DFT-LDA run on wurtzite magnesium selenide, uniaxially strained by +0.75% along [1-100] finished: volume = 25 Å³/atom
GGA-PBEsol run on NaIrS2 (P3m1, No. 156) finished: volume = 19 Å³/atom
PET-MAD-S 1.6 (machine-learned potential) run on zinc fluorotitanate (Fm-3m, No. 225), +3% (001) biaxial strain finished: volume = 15 Å³/atom
PET-OMAD-S (machine-learned potential) run on LaNi2P2 (I4/mmm, No. 139) finished: volume = 15 Å³/atom; vs measured: volume = 15.47 Å³/atom (diffraction)
r²SCAN run on zinc-blende InP (F-43m), +2% biaxial strain in the (110) plane finished: volume = 26 Å³/atom; vs measured: unstrained InP (F-43m): volume = 25.03 Å³/atom (diffraction)
DFT-LDA run on SrZrO2S (P4mm, No. 99) finished: volume = 17 Å³/atom
r²SCAN run on Y2Mn2CoNiGe4 (C222, No. 21) finished: volume = 17 Å³/atom
SOGGA run on skutterudite iridium triantimonide, -0.8% (111) biaxial strain finished: volume = 24 Å³/atom; vs measured: unstrained IrSb3 (Im-3): volume = 24.73 Å³/atom (diffraction)
BEEF-vdW run on In3GaN2SbAs (Cm) finished: volume = 22 Å³/atom
r2SCAN+rVV10 run on ordered NiGeS0.5Te1.5 (R3m, No. 160) finished: volume = 22 Å³/atom
GGA-PBEsol run on Ca4BiTe2Br (I4/mmm, No. 139), under 1 GPa pressure finished: volume = 30 Å³/atom
BEEF-vdW run on Y3ScCu4Si4 (C2/m, No. 12) finished: volume = 18 Å³/atom
GGA-PBEsol run on Hf2Ge (I4/mcm, No. 140), uniaxially strained by +4.5% along [100] finished: volume = 19 Å³/atom
r²SCAN run on ordered ScZr0.5Ti0.5Cu4 (I4/mmm, No. 139) finished: volume = 15 Å³/atom
HSE run on ordered NaInSe1.5Te0.5 (C2, No. 5) finished: volume = 32 Å³/atom
r2SCAN+D3(BJ) run on ordered Bi2Te1.5S1.5 (Pmn21, No. 31) finished: volume = 31 Å³/atom